Measurements on unstrained Ga2O3 (β, C2/m) find a smallest direct gap of 4.9 eV (ARPES). We ran TPSSh on Ga2O3 (Pnma) (+2.25% uniaxial strain along [100]) and found that its calculated lowest direct band-gap energy E_dir is 2.753 eV.

In experiments on unstrained SrTaNO2 (I4/mcm), the band gap is 2.1 eV. We ran PBEsol on SrTaNO2 (Ima2) (-4.5% biaxial strain in the (001) plane) and found that its calculated lowest direct band-gap energy E_dir is 0.928 eV.

We ran HSE06 on magnesium lead zinc selenide (MgPbZn2Se4) (I-42m, #121) (keeping the MgCdZn2Se4 lattice) and found that its calculated lowest direct band-gap energy E_dir is 2.594 eV.

When Cs2N3Br (P4/mbm, #127) is calculated with TASK, the calculated lowest direct band-gap energy E_dir is 5.664 eV.

When BNH2 (P43212) (at 2 GPa) is calculated with HSE06+D3(BJ), the calculated lowest direct band-gap energy E_dir is 6.548 eV and the hole eff. mass (directional harmonic avg.) is 5.761 m_0.

When ScSb3Se4TeS (Pm, #6) (at 1.5 GPa) is calculated with HSE06+D3, the calculated lowest direct band-gap energy E_dir is 0.886 eV.

We ran HSE06 on Al7P2As3Bi2 (R3m) and found that its calculated lowest direct band-gap energy E_dir is 0.404 eV.

We ran SCAN0 on rubidium silver mercury telluride (RbAgHgTe2) (I-4m2, #119) and found that its calculated lowest direct band-gap energy E_dir is 1.533 eV.

We ran DD-r²SCANH on Y3ScO6 (R-3) (+1.5% biaxial strain in the (10-10) plane) and found that its calculated lowest direct band-gap energy E_dir is 7.008 eV.

In experiments on BiInS3 (Pnma), the band gap is 1.3 eV (film, 500 nm, optical absorption). We ran HISS+SOC on bismuth indium sulfide (BiInS3) (R3m, #160) and found that its calculated lowest direct band-gap energy E_dir is 1.523 eV and its hole eff. mass (directional harmonic avg.) is 0.703 m_0.

When unstrained TiO2 (anatase, I41/amd) is measured, the smallest direct gap is 3.98 eV (experiment quoted from earlier work). We ran optB88-vdW on anatase TiO2 (I41/amd, #141) (sheared by +1.12% between the [001] and [100] axes) and found that its calculated lowest direct band-gap energy E_dir is 2.352 eV.

When Cd2Zn2SeTe3 (P-4m2) is calculated with evGW0@PBEsol, the calculated lowest direct band-gap energy E_dir is 1.509 eV and the median energy of optical transitions is 5.136 eV.

When MgSc2GeN4 (I-42m) (-1.5% uniaxial strain along [100]) is calculated with DD-PBE0, the calculated lowest direct band-gap energy E_dir is 4.404 eV.

We ran PBEsol+D3 on SbAlCl6 (C2/m) and found that its calculated lowest direct band-gap energy E_dir is 3.532 eV.

We ran PBEsol on sodium nickel oxide (Na2NiO2) (Immm, #71) and found that its calculated lowest direct band-gap energy E_dir is 1.049 eV.

When Zr3Si2GeN8 (Cm, #8) (at 10 GPa) is calculated with PBEsol, the calculated lowest direct band-gap energy E_dir is 0.418 eV.

We ran HSE06 on the Sr-Mg-Bi compound SrMg5Bi4 (P-3m1, #164) and found that its calculated lowest direct band-gap energy E_dir is 0.646 eV.

When calcium cadmium sulfide (Ca3CdS4) (Pmmm, #47) is calculated with GW (G₀W₀@r²SCAN), the calculated lowest direct band-gap energy E_dir is 3.748 eV and the median energy of optical transitions is 7.543 eV.

When C6I2N4S2 (P21/c, #14) (at 6 GPa) is calculated with HISS+SOC, the calculated lowest direct band-gap energy E_dir is 1.033 eV.

When RbSc5Te4Se4 (Cm, #8) (+1.2% isotropic strain within the (001) plane) is calculated with HSE06, the calculated lowest direct band-gap energy E_dir is 1.579 eV.

When Ba4Al6O12Te (I-43m, #217) is calculated with mBJ, the calculated lowest direct band-gap energy E_dir is 4.807 eV.

In the lab, unstrained WO3 (P21/c) shows a smallest direct gap of 3.5 eV (direct optical gap, photoelectrochemical). We ran HSE06 on tungsten oxide (WO3) (Pbcn, #60) (uniaxially strained by +2.4% along [001]) and found that its calculated lowest direct band-gap energy E_dir is 2.881 eV.

When PbCO3 (Pnma) is measured, the band gap is 4.4 eV. We ran r²SCAN+rVV10 on PbCO3 (Pmmn, #59) and found that its calculated lowest direct band-gap energy E_dir is 4.186 eV.

We ran mTASK on Bi4As2O3 (P-3m1, #164) and found that its calculated lowest direct band-gap energy E_dir is 1.239 eV.